* alpha-quartz GeO₂, under biaxial strain of +3% in the (0001) plane, other dimensions fixed: SG4 lowest optical phonon at the zone centre (negative if imaginary) 103.5 cm⁻¹, mean electronic relative permittivity 3.014, long-wavelength refractive index (mean over directions) 1.736, birefringence (extraordinary less ordinary index) 0.019 [experiment: unstrained GeO2 (P42/mnm): electronic permittivity 4.1 (in the basal plane); unstrained GeO2 (hexagonal, P3121): size of the birefringence 0.04; unstrained GeO2 (quartz, P3121): refractive index 1.735]
* Au₄K₆BrCl in I4/mmm, no. 139: DFT-r2SCAN lowest optical phonon at the zone centre (negative if imaginary) 14.74 cm⁻¹
* SrMgZnGa2 in I-4m2: DFT-PBEsol lowest optical phonon at the zone centre (negative if imaginary) 90.96 cm⁻¹
* Ga₃CuAs₂Te₂ in P4̄m2, no. 115: PET-OMat-S (machine-learned potential) lowest optical phonon at the zone centre (negative if imaginary) 49.94 cm⁻¹
* VYO₄ in P4/nbm, no. 125: DFT-PBEsol lowest optical phonon at the zone centre (negative if imaginary) 134.3 cm⁻¹, mean lattice thermal conductivity at 300 K 5.248 W/(m K), lattice thermal conductivity across the c axis at 300 K 5.132 W/(m K), lattice thermal conductivity along the c axis at 300 K 5.480 W/(m K), mean lattice thermal conductivity at 300 K with a single isotope of each element 5.251 W/(m K) [experiment: VYO4 (I41/amd): thermal conductivity 9.5 W/(m K) (single crystal, along c, undoped, approximate literature average), thermal conductivity 8.9 W/(m K) (in the basal plane, 295 K, quasi-one-dimensional flash method), thermal conductivity 12.1 W/(m K) (along c, 295 K, quasi-one-dimensional flash method)]
* Sc2InN3 in P-3m1, at 4 GPa: DFT-PBEsol lowest optical phonon at the zone centre (negative if imaginary) 126.3 cm⁻¹, mean lattice thermal conductivity at 300 K 15.10 W/(m K), lattice thermal conductivity across the c axis at 300 K 16.94 W/(m K), lattice thermal conductivity along the c axis at 300 K 11.43 W/(m K), mean lattice thermal conductivity at 300 K with a single isotope of each element 15.12 W/(m K)
* Hf2SiGeO8 in C222: DFT-PBEsol lowest optical phonon at the zone centre (negative if imaginary) 98.01 cm⁻¹, mean electronic relative permittivity 4.099, long-wavelength refractive index (mean over directions) 2.025
* AlNiZnHf in P6₃mc, no. 186: MACE-MPA-0 (machine-learned potential) lowest optical phonon at the zone centre (negative if imaginary) 85.56 cm⁻¹
* orthorhombic Sb₂Se₃, under biaxial strain of -3% in the (010) plane, other dimensions fixed: SevenNet-0+D3(BJ) (machine-learned potential) lowest optical phonon at the zone centre (negative if imaginary) 22.50 cm⁻¹
* HgCs₂SiSe₄ in I4̄, no. 82: DFT-PBEsol lowest optical phonon at the zone centre (negative if imaginary) 22.76 cm⁻¹, mean electronic relative permittivity 6.150, long-wavelength refractive index (mean over directions) 2.480
* BaSrPtO3 in C2/m: MACE-MPA-0 (machine-learned potential) lowest optical phonon at the zone centre (negative if imaginary) 69.56 cm⁻¹
* MgHgSe2 in I-42d: DFT-r2SCAN lowest optical phonon at the zone centre (negative if imaginary) 27.99 cm⁻¹
* Al₂ScN₃ in P6̄m2, no. 187: DFT-r2SCAN lowest optical phonon at the zone centre (negative if imaginary) 131.2 cm⁻¹
* PtRh in R3̄m, no. 166: DFT-HSE06 lowest optical phonon at the zone centre (negative if imaginary) 56.53 cm⁻¹
* SnSi₇ in Amm2, no. 38: DFT-PBEsol lowest optical phonon at the zone centre (negative if imaginary) 54.35 cm⁻¹, mean lattice thermal conductivity at 300 K 38.09 W/(m K), mean lattice thermal conductivity at 300 K with a single isotope of each element 41.41 W/(m K)
* AgPdRhZr in Pmmm, no. 47: DFT-HSE06 lowest optical phonon at the zone centre (negative if imaginary) 116.2 cm⁻¹